compound & symmetry & case & method & incompressibility [GPa] & observed \\
\hline
B2 RhMg & - & - & DFT (PBEsol) & 130 & - \\
B2 AuY & Pm-3m, No. 221 & - & PET-MAD-S 1.6 (machine-learned potential) & 79 & - \\
WZr & Cmmm, No. 65 & - & DFT (PBE) & 170 & - \\
AlSc2InSe6 & R3, No. 146 & - & MACE-MPA-0 (machine-learned potential) & 61 & - \\
ZnCd5S2Se4 & P3m1, No. 156 & - & Stillinger-Weber (force field) & 58 & - \\
ordered Cd0.2Hg0.8S & R3m, No. 160 & - & Stillinger-Weber (force field) & 67 & - \\
rock-salt cesium hydride & Fm-3m, No. 225 & - & MACE-MPA-0 (machine-learned potential) & 15 & bulk modulus 8 GPa (powder, high-pressure X-ray diffraction) \\
cubic rubidium lead bromide & Pm-3m, No. 221 & - & r2SCAN meta-GGA & 22 & - \\
In3P2Sb & I-4m2, No. 119 & - & MACE-MPA-0 (machine-learned potential) & 56 & - \\
ordered HgSe0.5Te0.5 & R3m, No. 160 & - & r2SCAN meta-GGA & 44 & - \\
TaTiN2 & P-6 & - & PET-OMAD-S (machine-learned potential) & 270 & - \\
Ca3AsBr3 & Pm-3m, No. 221 & lattice parameters set to Ca3AsCl3 values & r2SCAN meta-GGA & 56 & - \\